Computed values

vdW-DF-cx run on K2CuIn3Se6 (space group C2/c) finished: calculated band gap = 0.74 eV
HSE06 run on orthorhombic lanthanum scandate, at the r²SCAN equilibrium geometry finished: calculated band gap = 5.85 eV [lab value: band gap = 6.0 eV (onset of optical conductivity)]
mTASK run on double perovskite Cs2TlAgBr6, structure relaxed with r2SCAN+rVV10 finished: calculated band gap = 0.00 eV [lab value: band gap = 0.95 eV (double perovskite, direct, parity-forbidden transition)]
r2SCANh run on zircon-type holmium phosphate (remark: 4f levels left out) finished: calculated band gap = 7.84 eV
B3LYP run on CsCuS6 (space group P-1) (remark: it relaxed far from the starting structure) finished: calculated band gap = 2.88 eV [lab value: band gap = 2.2 eV]
BEEF-vdW run on corundum-type Ti2O3 (space group R-3c) finished: calculated band gap = 0.00 eV [lab value: band gap = 0.1 eV]
r2SCAN+rVV10 run on copper zinc silicon sulfide (space group Pmn21) finished: calculated band gap = 1.81 eV [lab value: band gap = 3.04 eV (orthorhombic, wurtzite-derived)]
r2SCANh run on calcium tantalum oxynitride (space group Pmc21), at the r²SCAN equilibrium geometry finished: calculated band gap = 2.63 eV [lab value: CaTaO2N (Pnma): optical gap = 2.48 eV (powder, 298 K, approximate absorption onset, UV-Vis reflectance)]
HSE06+D3 run on Li2In2SiSe6 (space group Cc) finished: calculated band gap = 2.43 eV [lab value: band gap = 2.54 eV (powder)]
revTPSS run on BaLa2In2Se7 (space group Pbam) finished: calculated band gap = 0.83 eV
evGW0 run on gallium antimonide, structure relaxed with r2SCAN+rVV10 finished: calculated band gap = 0.99 eV [lab value: band gap = 0.7 eV (ZnS type, 298 K)]
SCAN run on ThSi2-type barium digermanide finished: calculated band gap = 0.00 eV [lab value: BaGe2 (orthorhombic, Pnma): band gap = 1.0 eV]
HSEsol run on melilite-type Ca2ZnSi2O7 finished: calculated band gap = 5.87 eV
r2SCAN0 run on Li2ZnSnSe4 (space group Pc) finished: calculated band gap = 3.60 eV [lab value: band gap = 2.0 eV (monoclinic)]
DD-RSH-CAM run on AgTe (space group Pnma), at the r²SCAN equilibrium geometry (remark: without spin–orbit coupling, which may invert its bands) finished: calculated band gap = 0.81 eV [lab value: band gap = 0.73 eV (orthorhombic)]
G0W0 from PBE run on Pb3Bi(PO4)3 (space group Cc), at the r²SCAN equilibrium geometry finished: calculated band gap = 5.75 eV
r2SCANh run on V4O7 (space group P-1), on the r2SCAN+U structure finished: calculated band gap = 0.91 eV [lab value: band gap = 0.15 eV]
HISS run on BSb (space group F-43m), on the r2SCAN structure finished: calculated band gap = 1.45 eV
vdW-DF3-opt2 run on Cu3SbSe3 (space group Pnma) finished: calculated band gap = 0.46 eV [lab value: optical gap = 0.95 eV (roughly, from a Tauc plot for an indirect gap, at room temperature, by optical absorption, on a powder)]
PBE0 run on Tl6SI4 (space group P4/mnc), structure relaxed with r2SCAN+rVV10 finished: calculated band gap = 2.62 eV [lab value: band gap = 2.04 eV (direct)]
HSE06 run on orthorhombic perovskite strontium plumbate, at the r²SCAN equilibrium geometry finished: calculated band gap = 1.46 eV [lab value: band gap = 1.76 eV (optical)]
revPBE run on covellite copper(II) sulfide finished: calculated band gap = 0.00 eV
PBE0 run on spinel mercury chromium selenide finished: calculated band gap = 1.06 eV [lab value: band gap = 0.27 eV (4.2 K, optical absorption edge at liquid helium temperature)]
CAM-B3LYP run on Sr2Bi2O5 (space group Pnma), at the r²SCAN equilibrium geometry finished: calculated band gap = 5.99 eV